KTaS3 (potassium tantalum sulfide) (P6_3mc)
functional: HSE06
computed minimum vertical gap between the valence and conduction bands: 0.79 eV

Co2Al3F15 (cobalt aluminum fluoride) (P2)
functional: r²SCAN+U
computed minimum vertical gap between the valence and conduction bands: 2.39 eV

TaOI2 (C2/m)
functional: HSE06
computed minimum vertical gap between the valence and conduction bands: 1.86 eV

YCd4O(BO3)3 (Cm)
functional: HSE06
computed minimum vertical gap between the valence and conduction bands: 3.90 eV

CrRhTeO6 (P-42_1m)
functional: r²SCAN+U
computed minimum vertical gap between the valence and conduction bands: 0.82 eV

CuFeS2 (copper iron sulfide) (I-42d)
functional: r²SCANh
computed minimum vertical gap between the valence and conduction bands: 1.48 eV
mass per unit volume: 4.17 g/cc
observed: density 4.088 g/cm³ (chalcopyrite); CuFeS2 (I-42d): smallest direct gap 0.76 eV (film, spectroscopic ellipsometry)

BaSr2Ag3P3 (barium strontium silver phosphide) (P6_3/mcm)
functional: HSE06
computed minimum vertical gap between the valence and conduction bands: 0.96 eV

Mg3UN4 (magnesium uranium nitride) (I4/mmm)
functional: HSE06
computed minimum vertical gap between the valence and conduction bands: 2.88 eV